Formula, Space group, Case, lab value, Theory, Remark, Calculated bandgap [eV]
C6H5IN2, P-1, -, -, r2SCAN+D3(BJ), -, 1.46
RuF2Br2, Cmmm, -, -, HSE06, not the ground state, 1.96
chalcostibite CuSbS2, Pnma, -3.6% [010] uniaxial strain, "CuSbS2 (Pnma): optical gap = 1.4 eV (taken as an indirect edge, at an unstated temperature, by diffuse reflectance, on a powder)", r2SCAN, -, 0.83
MgZnIn4Se8, R3m, -, -, HSE06, -, 0.77
NaBiHf2O6, C2/m, -, -, PBEsol, -, 3.28
wolframite InTaO4, P2/c, "+2% biaxial strain in the (010) plane, other dimensions held", -, r2SCAN, -, 3.95
C4H4N6S2, C2/c, at 2 gigapascals, -, r2SCAN+D3(BJ), -, 3.76
HfO2, P42/nmc, -, HfO2 (phase not stated): band gap = 5.9 eV, TASK, -, 5.97
Sn5Si4C3, Pm, -, -, TM, -, 0.00
C8H10P2, P21/c, -, -, HISS, -, 4.93
Cd4Zn4Se7Te, P3m1, -, -, r2SCAN0, -, 1.71
Cu3Ga, Pm-3m, -, -, HISS, -, 0.00
IrInS4, P2/m, -, -, r2SCAN+D3(BJ)-ATM+SOC, -, 0.66
Sc4Mn2Fe2Si3Ge, Pm, under biaxial strain of +1.5% in the (010) plane, -, HSE12, -, 0.00
InGa3Te2Se2, Cm, "uniaxial ε_[010] = -3%, ε⊥ = 0", -, HSE06+D3, -, 1.14
Sc2C, P-3m1, at 4 gigapascals, -, HISS, -, 0.00
TlPdF3, Pm-3m, -, -, sX-LDA, -, 0.00
NaGaAs, C2/m, -, -, HSE06, -, 0.32
RuTi3Al4, P4/mmm, using the RuCu3Al4 cell parameters, -, HSE06, -, 0.00
LaAgPb2Al, I-4m2, -, -, WC, -, 0.00
SiTe, Imma, using the SiSe cell parameters, "unstrained SiTe (amorphous): optical gap = 1.24 eV (mobility edge to mobility edge transition, pump-probe reflectivity)", HSE06+D3(BJ), -, 0.00
ZrTi2S, Cmcm, -, -, PBEsol+DMFT, -, 0.00
CrSe, I-4m2, -, -, AM05+SOC, -, 0.00
TaS2, R-3m, shear strain of +1.5% between the [11-20] and [0001] directions, -, rev-vdW-DF2, -, 0.00